First-principles data

Al2As3Ga2Sb in Cm, monoclinic, biaxial ε∥ = +2.25%, (010) plane / GGA-PBE (remark: doubtful: the gap is so narrow that the bands may be crossed or inverted) / theoretical band gap: 0.11 eV
NaInSe2 in R-3m, +2.4% uniaxial strain along [1-100], other dimensions held / GGA-PBEsol / lowest optical phonon at the zone centre (negative if imaginary): 88.03 cm⁻¹
monoclinic HfO2 / AM05 / volume: 11.4 Å³ per atom [measured: volume 11.53 Å³/atom (diffraction)]
O4TiV in Pc, monoclinic / WC (remark: doubtful: it includes the strain energy of another functional's geometry) / formation energy: -2.83 eV per atom
bütschliite C2CaK2O6, biaxial ε∥ = +3%, (0001) plane / mBJ / theoretical band gap: 6.55 eV
CGe3Si3Sn in Cm, monoclinic, biaxial ε∥ = +1.5%, (010) plane / PET-OMAD-S (machine-learned potential) / energy relative to the unstrained cell: 4.287 meV/atom / mean in-plane stress, positive in tension: 2.287 GPa
Au2Br2ClCu in P3m1, trigonal / PW91 (remark: doubtful) / density of states within about 0.2 eV of the Fermi level: 0.278 states/eV per atom
B2GaGd2Os2 in C2/c, monoclinic / PBE+U / volume: 16.4 Å³ per atom
GaLu2O6Y in P-6m2, hexagonal / LDA / density: 7.736 g/cm³ / mean distance to the nearest neighbour: 2.059 Å / lattice constant a: 3.558 Å / lattice constant c: 11.84 Å / mean distance from the Y site to its 5 nearest neighbours: 2.120 Å
BeCl2 in Fm-3m, cubic / HSE06@PBE / theoretical smallest direct gap: 3.209 eV
C3Si3Sn2Ti2 in R3m, rhombohedral / TPSS / net magnetic moment: 0.07 μB per atom
In2LuO6Y in I-42m, tetragonal / GGA-PBE / volume: 13.5 Å³ per atom
B2 CsI / GGA-PBE / density: 4.255 g/cm³ / mean distance to the nearest neighbour: 4.038 Å / lattice constant a: 4.663 Å / mean distance from the Cs site to its 8 nearest neighbours: 4.038 Å [measured: density 4.5 g/cm³ (undoped), a = 4.56 Å (CsCl type)]
Mo2SSe3, two-dimensional structure, in-plane εxx = εyy = -0.8% / GGA-PBEsol / theoretical band gap: 1.60 eV
AlGaIn2N4 in P3m1, trigonal, pressure: 9 GPa / HSE06@PBE / theoretical band gap: 1.78 eV
CdGe3Rh in I4mm, tetragonal / PET-OMat-S (machine-learned potential) / lowest optical phonon at the zone centre (negative if imaginary): 59.31 cm⁻¹